Formula & Space group & System & Functional & Remark & Result & experiment \\
\hline
Cu$_{2}$Zn & I4/mmm & - & PBE & - & volume 12.7 Å3/atom & - \\
zincblende gallium(III) arsenide & - & uniaxial strain ε = +0.8% along [110] & GFN1-xTB (tight binding) & - & lowest q = 0 optical phonon frequency ν$_{opt}$ (minus sign if imaginary) 209.7 cm⁻¹ & - \\
Ti$_{2}$VTa$_{2}$C$_{5}$ & R-3m & - & r2SCAN & - & density of electronic states g(E) within roughly 0.2 eV on either side of the Fermi level 0.323 states/eV per atom & - \\
zincblende cadmium(II) sulfide & - & (001) plane strained biaxially by +3% & PBE & doubtful & relative permittivity ε$_{r}$ (electronic contribution, averaged over directions) 6.332; polarization-averaged long-wavelength refractive index 2.516 & unstrained CdS (hawleyite, F-43m): refractive index = 2.5 (at 589 nm); unstrained CdS (zincblende, F-43m): electronic permittivity = 5.27 \\
GeGa$_{4}$Te$_{7}$ & P-3m1 & - & LDA & doubtful & density of electronic states g(E) within roughly 0.4 eV on either side of the Fermi level 0.471 states/eV per atom & - \\
Cs2PtI6 & Fm-3m & +2.4% biaxial strain in the (111) plane, other dimensions held & r2SCAN+rVV10 & doubtful & hole eff. mass (directional harmonic avg.) 0.935 m_e & - \\
PtSSe & P-6m2 & - & LDA & - & volume 18.2 Å3/atom & - \\
ordered In$_{0.5}$Ga$_{0.5}$S & - & two-dimensional crystal, cell parameters taken from InGaSe$_{2}$ & PBE & - & ⟨d$_{NN}$⟩ 2.445 Å; thickness t measured between outermost atomic centres 4.818 Å; avg. NN distance at the S site (3 neighbors) 2.508 Å & - \\
rocksalt niobium(IV) carbide & - & - & optB88-vdW & - & density of electronic states g(E) within roughly 0.2 eV on either side of the Fermi level 0.377 states/eV per atom; average Fermi velocity 7.861 10⁵ m/s & - \\
titanium monosilicide & Cmmm & (010) plane strained biaxially by -0.8% & PBEsol & - & unit-cell edge length a 3.602 Å; unit cell dimension b 4.152 Å; lattice constant c 3.755 Å; density 4.492 g/cm^3; ⟨d$_{NN}$⟩ 2.602 Å; shortest Si–neighbor distance in the first coordination shell 2.602 Å & unstrained TiSi (FeB type, Pnma): density = 4.34 g/cm³ \\
NiPd$_{3}$ & Pm-3m & cell parameters taken from Al$_{3}$Ni & PBEsol & doubtful & average Fermi velocity 2.647 10⁵ m/s & - \\
Sc$_{4}$Ir$_{7}$Co & C2/m & - & RPBE & - & density of electronic states g(E) within roughly 0.4 eV on either side of the Fermi level 0.834 states/eV per atom & - \\
HfZrTi$_{2}$O$_{8}$ & Pmm2 & at 5 GPa & PBEsol & - & distance from Hf to its farthest first-shell neighbor 2.010 Å; relative volume variation -2.585 % & - \\
copper zinc tin selenide & I-42m & (001) plane strained biaxially by -0.8% & SevenNet-0 (machine-learned potential) & - & energy difference ΔE with respect to the unstrained lattice 0.483 meV atom⁻¹; avg. in-plane stress (+ = tension) -0.412 GPa & - \\
titanium orthosilicate & P2 & uniaxial strain ε = +1.5% along [010] & r2SCAN & - & unit-cell edge length a 5.751 Å; unit cell dimension b 5.336 Å; lattice constant c 9.136 Å; density 2.487 g/cm^3; ⟨d$_{NN}$⟩ 1.672 Å; shortest Ti–neighbor distance in the first coordination shell 1.802 Å & - \\
VPt2Se6 & C2/m & -4.5% biaxial strain in the (001) plane, other dimensions held & PBE+D3(BJ) & - & density of electronic states g(E) within roughly 0.2 eV on either side of the Fermi level 0.445 states/eV per atom; spin polarization near the Fermi level 65.68 %; maximum site-projected spin moment 1.307 μ_B; energy difference ΔE with respect to the unstrained lattice 51.98 meV atom⁻¹; avg. in-plane stress (+ = tension) -9.883 GPa & - \\
InAlGa2O6 & R3 & +3% uniaxial strain along [1-100] & PBE & - & calculated energy gap 2.21 eV & - \\
orthorhombic silicon(IV) sulfide & Ibam & (001) biaxial strain, ε$_{∥}$ = +2.4%, ε$_{⊥}$ = 0 & r2SCAN+D4 & without LO-TO splitting & highest optical phonon frequency at Γ 625 cm⁻¹ & unstrained SiS2 (bulk chain structure of edge-sharing tetrahedra, Ibam): highest zone-centre phonon = 630 cm⁻¹ (Raman) \\
GaScAl$_{2}$O$_{6}$ & Pmma & Pmma configuration, 33% heteroatomic pairs & LDA & doubtful: it includes the strain energy of another functional's geometry & ΔE$_{f}$ -3.10 eV per atom & - \\
In$_{2}$GaSeS$_{3}$ & P3m1 & at 1.5 GPa & r2SCAN+rVV10 & - & calculated energy gap 0.00 eV & - \\
Rb$_{4}$NiV$_{2}$O$_{6}$ & C2/m & - & r2SCAN & - & net magnetization 0.31 μB/atom & - \\
La$_{2}$NiSnO$_{6}$ & P2$_{1}$/c & collinear AFM, moments changing sign from one (001) plane to the next & PBE0 & - & calculated energy gap 5.22 eV & - \\
dicalcium germanide & Fm-3m & (001) biaxial strain, ε$_{∥}$ = +4.5%, ε$_{⊥}$ = 0 & PET-OMat-S (machine-learned potential) & - & energy difference ΔE with respect to the unstrained lattice 32.21 meV atom⁻¹; avg. in-plane stress (+ = tension) 3.437 GPa & - \\
BaSrHfZrO$_{6}$ & P4$_{2}$/mmc & - & PBE & doubtful: it includes the strain energy of another functional's geometry & energy relative to the F-43m ordering 0.304 meV atom⁻¹ & - \\